Simulation summary

When Al1 In3 Sb1 Te3 (Immm, orthorhombic) is calculated with PET-MAD-S 1.6 (machine-learned potential), the volume per atom is 28 Å³/atom.
We ran DFT (PBEsol) on La5Y3Bi4As2Te2 (Cm) and found that its volume per atom is 31 Å³/atom.
We ran SevenNet-l3i5 (machine-learned potential) on Pb2 Ru1 (I4/mcm, tetragonal) and found that its volume per atom is 23 Å³/atom.
When Co2 Ni5 Pd1 (R3m, rhombohedral) is calculated with DFT (PBEsol), the volume per atom is 11 Å³/atom.
We ran r2SCAN meta-GGA on Ag2 Au1 Se4 Si1 (I-42m, tetragonal) and found that its volume per atom is 25 Å³/atom.
When La2 O5 Sn1 (Pbam, orthorhombic) is calculated with DFT (PBEsol), the volume per atom is 13 Å³/atom.
We ran HSE06 hybrid DFT on Hg1 S3 Te2 Zn4 (Cm, monoclinic) and found that its volume per atom is 24 Å³/atom.
When Cd4 S4 Se1 Zn1 (P1, triclinic) is calculated with Stillinger-Weber (force field), the volume per atom is 24 Å³/atom.
We ran r2SCAN meta-GGA on Al3 Co3 Cu1 (Cm, monoclinic) (remark: doubtful) and found that its volume per atom is 12 Å³/atom.
When Y8TeSeS6 (Immm) is calculated with PET-MAD-S 1.6 (machine-learned potential), the volume per atom is 22 Å³/atom.
When Al3 Ga3 In2 P6 Sb2 (Cm, monoclinic) is calculated with r2SCAN meta-GGA, the volume per atom is 24 Å³/atom.
When Bi4 S1 Se1 Te4 (P2/m, monoclinic) is calculated with PET-OMAD-S+D3(BJ) (machine-learned potential), the volume per atom is 29 Å³/atom.
We ran r2SCAN meta-GGA on Au3 Sb2 Sn2 (C2/m, monoclinic) and found that its volume per atom is 24 Å³/atom.
We ran HSE06 hybrid DFT on O2 Zr1 (P4/nbm, tetragonal) and found that its volume per atom is 11 Å³/atom. Measurements on O2 Zr1 (P21/c) find a volume of 11.70 Å³/atom (diffraction).
When Ba1 In2 Y1 (P4/mmm, tetragonal) is calculated with PET-OMat-S (machine-learned potential), the volume per atom is 32 Å³/atom.
When Pt4 Ta3 (I4/mmm, tetragonal) is calculated with r2SCAN meta-GGA, the volume per atom is 16 Å³/atom.